Calculated properties

At the HSE06@PBE level, MgCd2HgSe4 (Pmm2) (-1.5% uniaxial strain along [010]) shows a calculated smallest direct gap of 1.253 eV. At the LDA level, ordered W$_{0.5}$Mo$_{0.5}$Te$_2$ (P-6m2, no. 187) shows a calculated smallest direct gap of 0.917 eV. According to mBJ, ordered AlAs$_{0.5}$P$_{0.5}$ (R3m, no. 160) (under biaxial strain of +1.5% in the (11-20) plane, other dimensions fixed) has a calculated smallest direct gap of 2.745 eV. According to HSE06, ordered Ge$_{0.375}$Si$_{0.625}$ (Pmm2, no. 25) (under biaxial strain of +4.5% in the (001) plane, other dimensions fixed) (remark: doubtful: the step to a band edge, which was taken from another method's bands, may not hold here) has a calculated smallest direct gap of 0.932 eV. According to PBEsol0, ordered Sb$_2$Se$_{1.5}$Te$_{1.5}$ (Pm, no. 6) has a calculated smallest direct gap of 1.510 eV. According to r²SCAN, Li2CdSnS4 (Pmn21) has a calculated smallest direct gap of 2.465 eV. Experimentally, it has a band gap of 3.26 eV (orthorhombic). At the vdW-DF level, AlB2N3 (Cmcm) shows a calculated smallest direct gap of 3.058 eV. According to PBE0@PBE, ordered PbSe$_{0.5}$Te$_{0.5}$ (R-3m, no. 166) (under 0.5 GPa) has a calculated smallest direct gap of 1.303 eV. Measurements on PbSe0.5Te0.5 (alloy, Fm-3m) at ambient pressure find a band gap of 0.3 eV (300 K, optical gap). At the PBEsol level, BaSrTi$_2$O$_6$ (barium strontium titanium oxide) (Amm2, no. 38) (-1% equibiaxial strain in (010)) shows a calculated smallest direct gap of 2.281 eV. Experiment gives BaSrTi2O6 (alloy, Pm-3m) a smallest direct gap of 3.96 eV (film, optical transmittance). According to r2SCAN0, ordered In$_{0.5}$Al$_{1.5}$O$_3$ (R-3, no. 148) (using the GaAl$_3$O$_6$ cell parameters) has a calculated smallest direct gap of 8.052 eV. At the HSE06 level, CdSnCl4 (C2/m) shows a calculated smallest direct gap of 4.157 eV. According to HSE06@PBE, TlGaSe$_2$ (thallium gallium selenide) (I222, no. 23) (uniaxially strained by +3% along [010]) has a calculated smallest direct gap of 1.092 eV. According to PBE0@PBE, ordered Ta$_{1.5}$Nb$_{0.5}$O$_5$ (Amm2, no. 38) (+1.6% equibiaxial strain in (001)) has a calculated smallest direct gap of 5.157 eV. According to PBE0@PBE, a sheet of Mo3S4Te2 (-1.6% uniaxial strain along a shortest lattice vector) has a calculated smallest direct gap of 2.857 eV. At the HSE06 level, ordered Sc$_{0.5}$Al$_{0.5}$N (P4/mmm, no. 123) (+4.5% [100]/[001] shear strain) shows a calculated smallest direct gap of 1.683 eV. According to HSE06@PBE, corundum-type In$_2$S$_3$ (+3% equibiaxial strain in (11-20)) has a calculated smallest direct gap of 1.274 eV. Measurements on unstrained In2S3 (β, tetragonal, spinel type, I41/amd) find a smallest direct gap of 2.03 eV. At the GW (G0W0@LDA) level, rock-salt KBr (Fm-3m) (at 1 GPa) shows a calculated smallest direct gap of 7.069 eV. In experiments on KBr (NaCl structure, Fm-3m) at ambient pressure, the band gap is 7.5 eV (approximate value). At the GW (G0W0@PBE) level, K2NaAsCl6 (Fm-3m) shows a calculated smallest direct gap of 5.144 eV. At the revPBE level, MgSiO3 (R32) shows a calculated smallest direct gap of 5.209 eV. Experimentally, MgSiO3 (enstatite, Pbca) has a band gap of 8.8 eV (300 K, normal-incidence specular reflectance). According to HSEsol, KLaHfTiO$_6$ (F-43m, no. 216) has a calculated smallest direct gap of 3.827 eV. At the HSE06 level, ordered Mg$_{0.25}$Cd$_{0.75}$F$_2$ (Immm, no. 71) (using the MgMn$_3$F$_8$ cell parameters) shows a calculated smallest direct gap of 5.803 eV. At the GW (G0W0@PBE) level, monoclinic Ag$_2$CO$_3$ (uniaxially strained by -1.6% along [010]) shows a calculated smallest direct gap of 2.535 eV. At the HSE06 level, GeSi$_{11}$ (Pmm2, no. 25) shows a calculated smallest direct gap of 1.325 eV. According to LAK, HfZrO4 (Cmmm) has a calculated smallest direct gap of 4.136 eV.